| Compound | Symmetry | System | Functional | Remark | Atomic volume [A^3/atom] | measured |
|---|---|---|---|---|---|---|
| lead titanium oxide PbTiO3 | Amm2, orthorhombic | -3% isotropic strain within the (100) plane | DFT-PBE | - | 12.6 | unstrained PbTiO3 (P4mm): volume = 12.68 Å³/atom (298 K, diffraction) |
| manganese zinc oxide MnZnO2 | P1, triclinic | - | rigid-ion Morse (force field) | doubtful | 12.6 | - |
| magnesium telluride MgTe3 | P-421m, tetragonal | - | PET-MAD-S 1.6 (machine-learned potential) | - | 34.5 | - |
| BaSb2O6 | P-31m | +1.6% biaxial strain in the (0001) plane | DFT-PBEsol | - | 16.2 | unstrained BaSb2O6 (P-31m): volume = 15.59 Å³/atom (294 K, diffraction) |
| Li2AgSn | F-43m | - | RPBE | - | 18.8 | volume = 17.58 Å³/atom (diffraction) |
| SiC | P3m1, trigonal | under 4.5 GPa | PET-MAD-S 1.6 (machine-learned potential) | - | 10.1 | SiC (24-layer polytype, R3m) at ambient pressure: volume = 10.37 Å³/atom (diffraction) |
| PtNiSi | I-4m2 | - | DFT-r2SCAN | - | 13.8 | - |
| B2NP | P3m1, trigonal | under 6 GPa | GFN1-xTB (tight binding) | - | 9.2 | - |